Computed values

formula  space group  system  observed  theory  average volume per atom [A^3/atom]
tetragonal SrCaTi₂O₆  P4/mmm  -  -  DFT (PBE)  12
monoclinic CuAlSi₂O₆  C2/c  -  -  DFT (PBE)  14
tetragonal TaNb  P4/nmm  ordered, space group P4/nmm, 50% unlike pairs  -  PET-OMat-S (machine-learned potential)  18
SnMoS4  P-6m2  -1% biaxial strain in the (0001) plane  -  DFT-LDA  18
rhombohedral Ta₄MoC₅  R3̄m  (101̄0) biaxial strain, ε = +0.75%  -  DFT (PBEsol)  11
orthorhombic AuIn₄  Ccce  -  -  PET-MAD-S 1.6 (machine-learned potential)  25
LaScO3  R-3c  -  LaScO3 (Pnma): volume 13.31 Å³/atom (diffraction)  DFT-LDA  13
monoclinic Sc₃InN₄  C2/m  +1.5% strain applied along the [001] axis  -  PET-OMat-S (machine-learned potential)  12
yavapaiite-type BaMoP₂O₈  -  -  volume 14.06 Å³/atom (diffraction)  DFT (PBEsol)  14
orthorhombic In₇P₆As  Imm2  -0.5% strain applied along the [001] axis  -  GFN1-xTB (tight binding)  27
cubic AgCu₂Al  F4̄3m  under 1.5 GPa  -  DFT (PBE)  14
tetragonal CrTaNbC₃  I4mm  -  -  SevenNet-l3i5 (machine-learned potential)  11
B1 ScSe  -  -  volume 20.09 Å³/atom (diffraction)  PBE+D3(BJ)  20
rhombohedral HfZr₂NbN₄  R3m  -  -  DFT (PBEsol)  11
tetragonal ZrHfN₂  P4/mmm  -  -  DFT (PBEsol)  12
tetragonal ZrWTe₈  P422  (110) biaxial strain, ε = -1%  -  DFT (PBEsol)  28
orthorhombic TaMoSn₂S₈  Pmm2  -  -  r²SCAN+D3(BJ)  21
Al4PN3  P-43m  -  -  DFT (PBEsol)  13
TiFeCoPt  P4mm  +1% uniaxial strain along [110]  -  PET-OMat-S (machine-learned potential)  14
ilmenite-type MgSnO₃  R3̄  -  -  rigid-ion Morse (force field)  11
hexagonal MnBi  P6₃/mmc  under 6 GPa  MnBi (P63/mmc) at ambient pressure: volume 24.50 Å³/atom (diffraction)  DFT (PBEsol)  20
orthorhombic ZrSi₂O₆  C222  (001) biaxial strain, ε = -2.4%  -  DFT-LDA  17
PdAgCuIn  P3m1  -  -  DFT (PBE)  17
Bi2Sb2Se3Te3  Cm  -3% biaxial strain in the (001) plane  -  PET-MAD-S 1.6+D3(BJ) (machine-learned potential)  30
monoclinic SiGe  Cm  -  -  DFT-LDA  21
Pt2Ge  Pnma  -  -  DFT (PBE)  16
rhombohedral Ta₃Co₈Al  R3m  under 10 GPa  -  PET-OMat-S (machine-learned potential)  12
rhombohedral Na₂Nb₂O₃S₃  R3  -  -  DFT (PBE)  17
tetragonal MgZnTe₂  P4̄m2  (110) biaxial strain, ε = +0.8%  -  PET-OMAD-S (machine-learned potential)  31
hexagonal ZnSe  P6₃mc  -  ZnSe (F-43m): volume 22.55 Å³/atom (diffraction)  PBEsol+D3(BJ)  22
hexagonal SrCaO₂  P6̄m2  +1% strain applied along the [11̄00] axis  -  PET-OMAD-S+D3(BJ) (machine-learned potential)  15
L10 NiFe  P4/mmm  -  volume 11.49 Å³/atom (diffraction)  DFT-LDA  10